Computed values

* ZB InAs: HSE06 computed widest gap near the Fermi level 0.374 eV, computed gap between filled and empty levels 0.374 eV [measured: band gap 0.42 eV (zinc blende)]
* BaCu2InS4 in I-42m: EV93 (remark: doubtful: the average over energy may be far from the value at the Fermi level itself, and can even change the other way) density of states within about 0.4 eV of the Fermi level 0.351 states/eV per atom
* Hf₃Si₂ in No. 127, (100) slab, d_slab = 7.0 Å: HSE06 (remark: doubtful: it includes the strain energy of another functional's geometry) surface energy 2.5 J/m²
* Y₃Sc₂ in No. 166, neutral yttrium on the scandium site, yttrium-rich, 35 atoms/cell: SOGGA11 (remark: doubtful: it includes the strain energy of another functional's geometry) formation energy 0.3 eV
* NiTl₂PbO₆ in No. 5: GGA-PBEsol density of states within about 0.4 eV of the Fermi level 0.519 states/eV per atom
* SnGe₅ in No. 186, bismuth atom occupying a germanium lattice site (site 4 of 5), on 1 of 40 sublattice sites: WC computed gap between filled and empty levels 0.000 eV
* Zn₂HfO₄ in No. 55, (010) slab, d_slab = 14.4 Å: LDA electron affinity 3.5 eV
* RhPd₁₄Ag in No. 38, neutral silver on the palladium site (site 3 of 7), 48-atom host supercell: optPBE-vdW density of states within about 0.4 eV of the Fermi level 1.656 states/eV per atom, net spin moment of the cell 0.058 μB, largest spin moment on one atom 0.007 μB
* Sr₂Au₄AgZn₃ in No. 115, neutral gold vacancy (site 3 of 3), 30-atom host supercell, chemical potentials taken from the elemental phases: HSE06 (remark: doubtful: it includes the strain energy of another functional's geometry) formation energy 0.5 eV
* MnZnTi₂O₆ in No. 146: LDA computed widest gap near the Fermi level 1.171 eV, computed gap between filled and empty levels 1.171 eV
* Ir₂Co₅ in No. 12: r²SCAN (remark: doubtful: two programs disagree under PBEsol) net magnetic moment 1.7 μB per atom
* LaLu₂AlO₆ in No. 31, (110) slab, d_slab = 9.3 Å: HISS (remark: doubtful: it includes the strain energy of another functional's geometry) surface energy 0.7 J/m²
* HfCoAl₂ in No. 123, neutral cobalt vacancy, 32-atom host supercell: r2SCAN+rVV10 (remark: doubtful) density of states within about 0.4 eV of the Fermi level 0.521 states/eV per atom, spin polarisation near the Fermi level -14.93 %, net spin moment of the cell 4.096 μB, largest spin moment on one atom 0.914 μB
* SrCuBi in No. 187, (11-20) slab, d_slab = 4.5 Å: HSE06 electron affinity 2.7 eV
* fergusonite YNbO₄ in No. 15: r2SCAN0 computed widest gap near the Fermi level 6.379 eV, computed gap between filled and empty levels 6.379 eV [measured: band gap 4.56 eV (monoclinic fergusonite, powder, 300 K, diffuse reflectance)]
* FrRbCu2Te2 in Cm, Ag substituting for Cu (site 1 of 2), 1 in 12: HSE06 lattice constant a 14.56 Å, lattice constant b 4.471 Å, lattice constant c 6.807 Å, mean distance from the doped site to its 5 nearest neighbours 2.736 Å, change in volume per atom 0.959 %
* MoW3Pt4 in Fmm2: PET-OMAD-S (machine-learned potential) transverse speed of sound in a polycrystal 2.717 km/s, elastic Debye temperature 366.1 K
* Al₄Zr₃O₁₂ in No. 148: GGA-PBEsol volume 10 Å³ per atom
* famatinite-type InGa₃N₄, (100) slab, d_slab = 9.3 Å: HISS electron affinity 3.0 eV
* Mg₄SiGeO₈ in No. 156: rigid-ion Morse (force field) volume 11 Å³ per atom
* Ba₂SnBi₂ in No. 127, (100) slab, d_slab = 21.0 Å: r²SCAN mean distance to the nearest neighbour 3.288 Å, distance between the film's outermost nuclei 20.89 Å, shortest distance between two atoms 2.984 Å
* NaGaAs in No. 12, (001) slab, d_slab = 14.2 Å: HSE06 computed smallest direct gap 1.222 eV
* R-phase BiFeO₃, platinum atom occupying a bismuth lattice site, on 1 of 8 sublattice sites: HLE16 net spin moment of the cell 1 μB, largest spin moment on one atom 3.898 μB
* Zr₅Sb₄ in No. 193, bismuth atom occupying an antimony lattice site (8-fold site), on 1 of 16 sublattice sites: r²SCAN lattice constant a 8.834 Å, lattice constant c 5.963 Å, mean distance from the doped site to its 8 nearest neighbours 2.951 Å, change in volume per atom 0.522 %